Calculated properties

GW (G0W0 from LDA) predicts that Al3AsSb2 in P3m1 (+3% shear strain between [0001] and [1-100]) has a computed E_g (direct) of 0.722 eV. HSE06@PBE predicts that ordered Cd₀.₅Zn₀.₅Te in R3m, no. 160 has a computed E_g (direct) of 1.315 eV. HSE06 hybrid DFT predicts that AlLaS₃ in I4̄m2, no. 119 (fixed LaAlSe₃ cell) has a computed E_g (direct) of 0.954 eV. HSE06 hybrid DFT predicts that plumbous bromide (PbBr₂) in P4₂/mnm, no. 136 has a computed E_g (direct) of 3.553 eV. Measurements on PbBr2 (Pnma) find an optical gap of 3.93 eV (8 K, two-photon excitation spectroscopy). PBE0 predicts that TiSi₃O₈ in C2/m, no. 12 has a computed E_g (direct) of 4.298 eV. GGA-PBE gives Cd2TiO4 in Pbam a computed E_g (direct) of 1.467 eV. DFT-LDA gives ordered Hf₀.₅Ti₀.₅Cl₄ in P2, no. 3 a computed E_g (direct) of 2.349 eV. r2SCAN meta-GGA gives wurtzite LiBr in P63mc a computed E_g (direct) of 5.593 eV. When LiBr (NaCl structure, Fm-3m) is measured, the band gap is 7.6 eV.